DFT (PBEsol) run on Ba3In2AsP3 (Cm, #8) finished: calculated bandgap = 0.0 eV
r2SCAN meta-GGA run on Hf2Pt2ZnCd (P-1, #2) finished: atomic volume = 18 Å3/atom
r2SCAN meta-GGA run on ZrTiN2 (P-3m1), (10-10) surface, 6.3 Å film finished: average nearest-neighbor distance = 2.039 Å, slab thickness between the outermost nuclei = 5.338 Å, separation of the closest pair of atoms = 1.909 Å
r2SCAN meta-GGA run on Ge2Si13C (Cm), P substituting for Si (site 13 of 13), 1 in 39 finished: lattice parameter a = 16.35 Å, cell length b = 3.790 Å, lattice constant c = 12.49 Å, ⟨d⟩ from the doped site to its 4 NNs = 2.376 Å, atomic volume change ΔΩ/Ω0 = -0.366 %
HSE06 hybrid DFT run on Pb2Sn4ZnHgSe8 (C2/m, #12) finished: calculated bandgap = 0.0 eV
vdW-DF-C09 run on Ca2VIr3 (P63/mmc), Ti substituting for V, 1 in 6 (remark: doubtful: it includes the strain energy of another functional's geometry) finished: energy of substitution = -0.8 eV
HSE12 run on Pt4S2Se5Te (P3m1, #156), neutral vacancy on the Se sublattice (V_Se) (site 2 of 5), supercell of 36 atoms finished: electronic density of states near the Fermi level (within about 0.4 eV) = 0.194 states/eV per atom
PET-OMAD-S (machine-learned potential) run on VWTaC3 (11-20) surface (P3m1, #156), thickness t = 4.6 Å finished: surface energy σ = 3.1 J/m²
r2SCAN0 run on MgZn2WO6 (R3, #146) finished: calculated largest Eg near the Fermi energy = 5.202 eV, calculated HOMO-LUMO energy gap ΔEHL = 5.202 eV
HSEsol run on Nb5Se4 (101) surface (I4/m, #87), thickness t = 6.4 Å finished: calculated bandgap = 0.0 eV; vs measured: bulk Nb5Se4 (I4/m): band gap = 0 eV (a metal, no gap)
AM05 run on Sc3CAs (Cmcm, #63) finished: electronic density of states near the Fermi level (within about 0.4 eV) = 0.743 states/eV per atom
r2SCAN meta-GGA run on LaSbO4 (I41/a), (001) surface, 5.8 Å film finished: E_vac − E_VBM = 7.3 eV
PET-OMAD-S (machine-learned potential) run on Tl2Cu2HfSe4 (C2/m, #12) (remark: without LO-TO splitting) finished: highest phonon wavenumber at q = 0 (without LO–TO splitting) = 196 cm^-1
r2SCAN+D3(BJ)-ATM run on Ba2SrWO6 (010) surface (C2/m, #12), thickness t = 12.0 Å finished: EA = 1.9 eV
HSE06+D3(BJ) run on In2GaSe3 (C2/m, #12), substitutional Hg impurity at the In site (Hg_In) (next to 1 In and 3 Se), 1 out of 12 (remark: doubtful: it includes the strain energy of another functional's geometry) finished: energy of substitution = 1.6 eV
HSE06 hybrid DFT run on MnS (I-4m2, #119), substitutional In impurity at the Mn site (In_Mn), 1 out of 16 finished: calculated largest Eg near the Fermi energy = 2.049 eV, calculated HOMO-LUMO energy gap ΔEHL = 0.669 eV, M_tot per cell = 4 μ_B, maximum spin magnetic moment on a single atom = 4.447 μ_B
HSE03 run on MgIrGe (001) surface (P4/nmm, #129), thickness t = 12.3 Å finished: calculated bandgap = 0.0 eV
DFT (PBEsol) run on Ba5AuAg4 (110) surface (P4/mmm, #123), thickness t = 8.5 Å finished: work function φ = 2.5 eV
r2SCAN meta-GGA run on Ni3Ge2 (Pmma, #51) finished: lattice parameter a = 4.943 Å, cell length b = 3.789 Å, lattice constant c = 6.681 Å, volumetric mass density = 8.529 g/cm3, average nearest-neighbor distance = 2.375 Å, separation of the closest pair of atoms = 2.322 Å
DFT (PBEsol) run on CaNiCN, (100) film, about 9 Å thick (on the ordered crystal's own axes) finished: work function φ = 3.0 eV
HSE06 hybrid DFT run on RbLiCrO4 (P31c, #159), substitutional Cl impurity at the O site (Cl_O) (5-fold site), 1 out of 24 (remark: doubtful) finished: calculated largest Eg near the Fermi energy = 2.471 eV
PET-OMat-S (machine-learned potential) run on Co3Pd2Ni3 (11-20) surface (R3m, #160), thickness t = 5.1 Å finished: surface energy σ = 1.9 J/m²
r2SCAN meta-GGA run on MnFeRh4Al2 (P4/mmm, #123), substitutional Co impurity at the Mn site (Co_Mn), 1 out of 4 finished: electronic density of states near the Fermi level (within about 0.4 eV) = 0.233 states/eV per atom, degree of spin polarisation around EF = 17.37 %, M_tot per cell = 34.11 μ_B, maximum spin magnetic moment on a single atom = 3.915 μ_B
HISS run on YRh2GaSi (100) surface (P4/nmm, #129), thickness t = 8.1 Å (remark: doubtful) finished: electronic density of states near the Fermi level (within about 0.2 eV) = 0.364 states/eV per atom
r2SCAN meta-GGA run on La2CoSi (R3m, #160), substitutional Ca impurity at the La site (Ca_La) (site 1 of 2), 1 out of 14 finished: electronic density of states near the Fermi level (within about 0.4 eV) = 1.056 states/eV per atom
HSE06 hybrid DFT run on Rb3SF (Pm-3m, #221) finished: polycrystalline shear modulus in the Voigt-Reuss-Hill approximation = 12.15 GPa, Hill Young's modulus EH = 30.71 GPa, elastic stiffness coefficient c11 = 50.10 GPa, elastic stiffness coefficient c12 = 7.37 GPa, elastic stiffness coefficient c44 = 8.18 GPa, Voigt-Reuss-Hill Poisson ratio ν_VRH = 0.263
r2SCAN+D3(BJ) run on In3GaP3Sb (Amm2), neutral Ga interstitial, 32-atom cell, from the pure elements (remark: doubtful: it includes the strain energy of another functional's geometry) finished: energy of formation = 2.6 eV
r2SCAN meta-GGA run on Hf3Zn2 (110) surface (P4/mmm, #123), thickness t = 6.8 Å finished: work function φ = 4.2 eV
r2SCAN meta-GGA run on NaSr2Pb2B3N6 (Fmmm, #69) finished: bulk elastic modulus = 81 GPa
DFT-LDA run on Be3ZnTe2S2 (Cmm2, #35) finished: calculated bandgap = 1.3 eV
HSE06 hybrid DFT run on Cd3HgS2Te2 (Amm2, #38), substitutional Au impurity at the Cd site (Au_Cd) (site 1 of 2), 1 out of 12 finished: calculated HOMO-LUMO energy gap ΔEHL = 0.000 eV
HSE06 hybrid DFT run on Al3NP2 (P63mc), neutral Al vacancy (next to 1 N), 48-atom cell (remark: doubtful) finished: M_tot per cell = 0.500 μ_B, maximum spin magnetic moment on a single atom = 0.072 μ_B